Q: What does DFT (LDA) give for Ti$_2$N (No. 166) (P = 8 GPa)?
A: The average volume per atom is 11.5 Å³ per atom.
When Ti2N (I41/amd) at ambient pressure is measured, the volume is 12.58 Å³/atom (diffraction).

Q: What does DFT-HSE06 give for Sr3SnS4 (Pmm2) (at 6 GPa)?
A: The average volume per atom is 24.5 Å³ per atom.

Q: What does vdW-DF3-opt2 give for MgIrGa (I4mm)?
A: The average volume per atom is 15.2 Å³ per atom.

Q: What does DFT-PBEsol give for MgLi2SnS4 (I-42m)?
A: The average volume per atom is 21.7 Å³ per atom.

Q: What does HSEsol give for Sc$_4$Zn$_3$CdSn$_4$ (No. 44)?
A: The average volume per atom is 19.9 Å³ per atom.

Task: estimate the PET-OMat-S (machine-learned potential) result for Rb$_2$SnBrI$_3$ (No. 71).
Answer: average volume per atom 49.3 Å³ per atom

Task: estimate the HSE12s result for PbSe2 (I4/mcm).
Answer: average volume per atom 27.0 Å³ per atom

Q: What does DFT-r2SCAN give for SrMoF$_6$ (No. 87)?
A: The average volume per atom is 20.8 Å³ per atom.

Q: What does PET-OMAD-S (machine-learned potential) give for SnPbGe$_3$Si$_3$ (No. 6)?
A: The average volume per atom is 24.7 Å³ per atom.

Task: estimate the PET-OMat-S (machine-learned potential) result for Hf$_2$RhCu$_3$ (No. 99).
Answer: average volume per atom 15.5 Å³ per atom

Q: What does DFT-PBEsol give for AgSO$_4$ (No. 2) (-3% equibiaxial strain in (010))?
A: The average volume per atom is 13.6 Å³ per atom.

Task: estimate the DFT-HSE06 result for BaMg (Pmma).
Answer: average volume per atom 42.4 Å³ per atom